First-principles data

When Rh₄SbSi₃ (#6) is calculated with DFT-r2SCAN, the volume per atom is 15.1 A^3/atom.

We ran DFT-r2SCAN on Ca₃Pt₂Si₄ (#12) and found that its volume per atom is 21.0 A^3/atom.

When bismuth telluride chloride (#156) is calculated with r2SCAN+rVV10, the volume per atom is 33.0 A^3/atom.

We ran r2SCAN+rVV10 on K3La2NdTe6 (C2/m) and found that its volume per atom is 37.9 A^3/atom.

We ran DFT-r2SCAN on PdPt₃Ti₂ (#65) and found that its volume per atom is 15.1 A^3/atom.

When BrCl₅Cs₂Si (#107) is calculated with r2SCAN+rVV10, the volume per atom is 29.3 A^3/atom.

We ran r2SCAN+rVV10 on Rb₂Te₂ (#189) and found that its volume per atom is 46.6 A^3/atom.

When BaLiP (#187) is calculated with r2SCAN+rVV10, the volume per atom is 25.1 A^3/atom.

We ran r2SCAN+rVV10 on CeNa₂Se₄U (#10) and found that its volume per atom is 27.1 A^3/atom.

When CuPtSbS3 (P212121) is calculated with DFT-r2SCAN, the volume per atom is 19.7 A^3/atom.

We ran r2SCAN+rVV10 on magnesium ditelluride (#58) and found that its volume per atom is 30.0 A^3/atom. In experiments on MgTe2 (Pa-3), the volume is 28.89 Å³/atom (diffraction).

We ran r2SCAN+rVV10 on Bi₃BrSr₅ (#193) and found that its volume per atom is 34.7 A^3/atom.

We ran DFT-r2SCAN on RhRu₃ (#59) and found that its volume per atom is 13.5 A^3/atom.

We ran DFT-r2SCAN on NpO₁₂Tl₂W₃ (#166) and found that its volume per atom is 16.4 A^3/atom.

We ran r2SCAN+rVV10 on Ca3BiP (R-3c) and found that its volume per atom is 31.0 A^3/atom.

We ran DFT-r2SCAN on MoRu7 (P-6m2) and found that its volume per atom is 13.7 A^3/atom.

We ran DFT-r2SCAN on ZnZr₄ (#87) and found that its volume per atom is 21.3 A^3/atom.

When Ga₃Ir₂V₃ (#189) is calculated with DFT-r2SCAN, the volume per atom is 14.6 A^3/atom.

When C₅H₅NOS (#33) is calculated with r2SCAN+rVV10, the volume per atom is 10.2 A^3/atom. In experiments on it, the volume is 11.30 Å³/atom (294 K, diffraction).

We ran DFT-r2SCAN on AcLiSi (#194) and found that its volume per atom is 25.8 A^3/atom.

We ran DFT-r2SCAN on CaPtIn4 (Cmcm) and found that its volume per atom is 23.6 A^3/atom.

When I₆MnRb₂ (#225) is calculated with r2SCAN+U+rVV10, the volume per atom is 38.8 A^3/atom.

When Ba₆Br₃PTe₂ (#12) is calculated with r2SCAN+rVV10, the volume per atom is 38.2 A^3/atom.

We ran DFT-r2SCAN on Ca₄MgPd₃ (#140) and found that its volume per atom is 23.4 A^3/atom.